r2SCAN+rVV10 run on TlRhO2(OH)2 in C2/c finished: mean atomic volume = 11 A^3/atom
r2SCAN+rVV10 run on Li3Ba2AgTe4 in P-3m1 finished: mean atomic volume = 31 A^3/atom
DFT (r2SCAN) run on MoIrPt2 in C2/m finished: mean atomic volume = 15 A^3/atom
hybrid DFT (HSE06) run on Bi₁₂RhTa₂TcO₂₈ in P1, no. 1 finished: mean atomic volume = 15 A^3/atom
DFT (r2SCAN) run on Al₂(CN₂)₃ in Imm2, no. 44 finished: mean atomic volume = 23 A^3/atom
DFT (r2SCAN) run on Sn₂TeSe in Pmc2₁, no. 26 finished: mean atomic volume = 31 A^3/atom
DFT (r2SCAN) run on Cu₂HgSnSe₃S in Cm, no. 8 finished: mean atomic volume = 24 A^3/atom
DFT (r2SCAN) run on Na9Al7O14 in P-3m1 finished: mean atomic volume = 10 A^3/atom
DFT (PBEsol) run on AlB2-type CrB₂ finished: mean atomic volume = 7 A^3/atom; vs lab value: volume 7.82 Å³/atom (diffraction)
r2SCAN+rVV10 run on Cd4ZnS5 in R3m finished: mean atomic volume = 24 A^3/atom
DFT (r2SCAN) run on Ni2Pd6CuAu3Al6 in Amm2 finished: mean atomic volume = 14 A^3/atom
DFT (r2SCAN) run on Hf₅Ru₆Ga₂ in I4/mmm, no. 139 finished: mean atomic volume = 16 A^3/atom
hybrid DFT (HSE06) run on MgCdAlSi2N5 in I-42d finished: mean atomic volume = 11 A^3/atom
HSEsol run on GaVO₄ in Cmcm, no. 63 finished: mean atomic volume = 11 A^3/atom
DFT (r2SCAN) run on La₄Be₂Al₂O₁₁ in C2, no. 5 finished: mean atomic volume = 11 A^3/atom
DFT (r2SCAN) run on HfGeO4 in C2 finished: mean atomic volume = 10 A^3/atom; vs lab value: HfGeO4 (I41/a): volume 10.34 Å³/atom (diffraction)
r2SCAN+rVV10 run on Cd₃₀SiSe₃₂ in P4̄3m, no. 215 finished: mean atomic volume = 28 A^3/atom
DFT (r2SCAN) run on CsZr₉Bi₆N₆ in P31m, no. 157 finished: mean atomic volume = 22 A^3/atom
r2SCANh run on GdCuHg2Cd12S16 in I-42m finished: mean atomic volume = 25 A^3/atom
DFT (r2SCAN) run on Zr₃TiSn₄O₁₂ in P1, no. 1 finished: mean atomic volume = 14 A^3/atom
DFT (r2SCAN) run on K2B4N5H in Pnma finished: mean atomic volume = 14 A^3/atom
r2SCAN+rVV10 run on MgGe₃Se₆ in R3, no. 146 finished: mean atomic volume = 24 A^3/atom
revTPSS run on LaSi in I41/amd finished: mean atomic volume = 25 A^3/atom; vs lab value: LaSi (Pnma): volume 25.16 Å³/atom (diffraction)
DFT (PBEsol) run on YZrN2 in R-3m finished: mean atomic volume = 13 A^3/atom
DFT (r2SCAN) run on ZrW₃Zn in P4/nmm, no. 129 finished: mean atomic volume = 17 A^3/atom
DFT (r2SCAN) run on La₁₁LuRu₃₆Si₂₃C in Amm2, no. 38 finished: mean atomic volume = 16 A^3/atom
DFT (r2SCAN) run on Hf₃Nb₄C₅ in P1̄, no. 2 finished: mean atomic volume = 14 A^3/atom
r2SCANh run on Sr₁₆Au₂Zr₃Ti₁₁O₄₈ in P1, no. 1 finished: mean atomic volume = 12 A^3/atom
r2SCAN+rVV10 run on Nb₂TeSe₃I₄ in P1̄, no. 2 finished: mean atomic volume = 31 A^3/atom
DFT (r2SCAN) run on TiSn₃Ge₄O₁₂ in P1̄, no. 2 finished: mean atomic volume = 15 A^3/atom
hybrid DFT (HSE06) run on Na₂Ca(O₂)₂ in Fddd, no. 70 finished: mean atomic volume = 15 A^3/atom
r2SCANh run on Rb31SrLaTi7O32 in P1 finished: mean atomic volume = 22 A^3/atom